First-principles data

[r²SCAN] CsRbTe (#129), (001) biaxial strain, ε = -1.5%: computed electronic band gap = 2.26 eV
[GGA-PBEsol] CsSnGaF6 (#1), -1.2% axial strain in the [001] direction: volume = 18.2 A^3/atom
[r²SCAN] F (#166), under 4 GPa pressure (remark: doubtful: the result may owe much to the strain of another method's geometry): computed electronic band gap = 2.92 eV
[GGA-PBEsol] HfZnBi (#139), lattice parameters set to TiZnBi values: wavenumber of the lowest-lying optical phonon at the Brillouin zone centre (negative if imaginary) = 68.25 cm^-1
[PET-MAD-S 1.6 (machine-learned potential)] Zr5Ag (#123): isotropic shear modulus μ (Hill approximation) = 26.47 GPa, Young's modulus (Voigt–Reuss–Hill average) = 71.55 GPa, C11 = 119.9 GPa, C12 = 48.30 GPa, C13 = 73.97 GPa, C33 = 90.15 GPa
[GGA-PBEsol] MgZn2SeTe2 (#156), +1.2% axial strain in the [0001] direction (remark: without LO-TO splitting): ω_max(Γ) = 305 cm^-1
[PBEsol+DMFT] CuAu-I-type PtMn, (110) biaxial strain, ε = +1.5%: computed electronic band gap = 0.00 eV [expt.: unstrained PtMn (P4/mmm): band gap 0 eV (metallic, no gap)]
[r²SCAN] Li2Ca2BrCl5 (P1): calculated density = 2.408 g/cm³, mean nearest-neighbor separation = 2.538 Å, lattice parameter a = 6.713 Å, length of lattice vector b = 6.748 Å, unit cell dimension c = 7.201 Å, mean bond length at the Cl site for 4-fold coordination = 2.700 Å
[GGA-PBEsol] HfTiSn2C4 (P3m1), -1% biaxial strain in the (11-20) plane: energy difference ΔE with respect to the unstrained lattice = 2.471 meV per atom, direction-averaged in-plane stress σip (positive for tension) = -2.598 GPa
[HSE] AgHg2GaSe3S (#8): average electron effective mass = 0.07 m_0
[PET-MAD-S 1.6 (machine-learned potential)] NaLiMgS2 (#156): isotropic shear modulus μ (Hill approximation) = 23.80 GPa, Young's modulus (Voigt–Reuss–Hill average) = 58.92 GPa, C11 = 82.06 GPa, C12 = 28.96 GPa, C13 = 16.73 GPa, C33 = 57.04 GPa
[BEEF-vdW] BaAg2MoS4 (#23) (remark: not the ground state): ΔEf = -0.78 eV atom⁻¹
[optB88-vdW] ordered HgIn0.5Al0.5I2 (#1), (001) biaxial strain, ε = +1.5%: computed minimum direct energy gap = 1.910 eV
[r²SCAN] ordered Na0.25Li0.75Cl (#44) (remark: doubtful: the cell and its end members may not have kept one structure): ΔE_mix vs. P63/mmc LiCl and P63/mmc NaCl = 19.87 meV per atom
[GGA-PBEsol] NiIr2 (#164): total magnetic moment per atom = 0.03 μ_B/atom
[GGA-PBEsol] NaAlS2 (#122), lattice parameters set to AgAlS2 values: wavenumber of the lowest-lying optical phonon at the Brillouin zone centre (negative if imaginary) = 36.05 cm^-1, mean electronic dielectric constant ε∞ = 4.088, polarization-averaged long-wavelength refractive index = 2.022, ne − no = 0.076